First-principles data

ordered PbHf0.5Ti0.5O3 (space group #225)
functional: PBEsol
E_form: -2.4 eV per atom

epsilon-Cu3Sn (space group Pmmn), -1.2% biaxial strain in the (001) plane
functional: PBEsol
volume per atom: 14 Å3/atom
measured: unstrained Cu3Sn (Pmmn): volume 14.05 Å³/atom (diffraction)

MgPb (space group #123)
functional: PBE
remark: without LO-TO splitting
highest optical phonon frequency at Γ: 144 cm^-1

3C-GeC
functional: r2SCAN
average electron effective mass: 0.32 m_e